First-principles data

At the DFT (LDA) level, HfTaPd<sub>2</sub>Si<sub>4</sub> (Pm, #6) ((100) plane strained biaxially by +1%) shows a computed band gap of 0.00 eV. At the HSE06@PBE level, wurtzite magnesium monoxide (+2% biaxial strain in (10-10), no Poisson relaxation) shows a computed band gap of 4.80 eV. In the lab, unstrained MgO (Fm-3m) shows a band gap of 7.8 eV. At the DFT-HSE06 level, a two-dimensional crystal of Au<sub>2</sub>Te<sub>2</sub>Se (same cell size and shape as Bi<sub>2</sub>Te<sub>2</sub>Se) shows a computed band gap of 0.00 eV. According to HSEsol, YSc<sub>2</sub>N<sub>3</sub> (I4/mmm, #139) ((001) plane strained biaxially by +2.4%) has a computed band gap of 0.95 eV. At the DFT-PBEsol level, ZrClF (P6<sub>3</sub>/mmc, #194) (same cell size and shape as TiClF) shows a computed band gap of 0.00 eV. At the DFT-PBE level, Zn<sub>3</sub>SO<sub>2</sub> (Cmc2<sub>1</sub>, #36) ((001) plane strained biaxially by +1.5%) shows a computed band gap of 1.21 eV. According to DFT (LDA), hcp copper ((0001) plane strained biaxially by +2%) has a computed band gap of 0.00 eV. Measurements on unstrained Cu (Fm-3m) find a band gap of 0 eV (a metal, no gap). According to PBE0@PBE, Cs<sub>3</sub>Rb<sub>3</sub>O<sub>2</sub>Br<sub>2</sub> (Fmmm, #69) ((001) plane strained biaxially by +3%) has a computed band gap of 2.24 eV. At the DFT-HSE06 level, B1 lithium chloride ((111) plane strained biaxially by +1%) shows a computed band gap of 7.69 eV. In experiments on unstrained LiCl (Fm-3m), the band gap is 9.4 eV. At the GLLB-SC level, BaHgF4 (R-3m) shows a computed band gap of 4.99 eV. At the DFT-HSE06 level, yavapaiite-type BaSnP<sub>2</sub>O<sub>8</sub> (-1.5% strain applied along the [010] axis) shows a computed band gap of 5.56 eV. As measured, unstrained BaSnP2O8 (C2/m) has an optical gap of 3.65 eV (UV absorption edge, UV-Vis absorption). According to HSE06@PBE, LuGaO<sub>3</sub> (C2/m, #12) has a computed band gap of 5.04 eV.